{"formula": "Ag-La-Pt compound AgLaPt", "sg": "#129", "xc": "DFT (PBEsol)", "volume [Å³ per atom]": 22}
{"formula": "Sr-Ni-Au compound SrNiAu₂", "sg": "#160", "xc": "N12", "volume [Å³ per atom]": 22}
{"formula": "rhombohedral WS₂", "case": "-0.8% strain applied along the [1-100] axis", "xc": "rVV10", "volume [Å³ per atom]": 18, "measured": "unstrained WS2 (R3m): volume = 17.74 Å³/atom (diffraction)"}
{"formula": "francium silver copper selenide FrAgCu₂Se₂", "sg": "#12", "xc": "r2SCAN meta-GGA", "volume [Å³ per atom]": 32}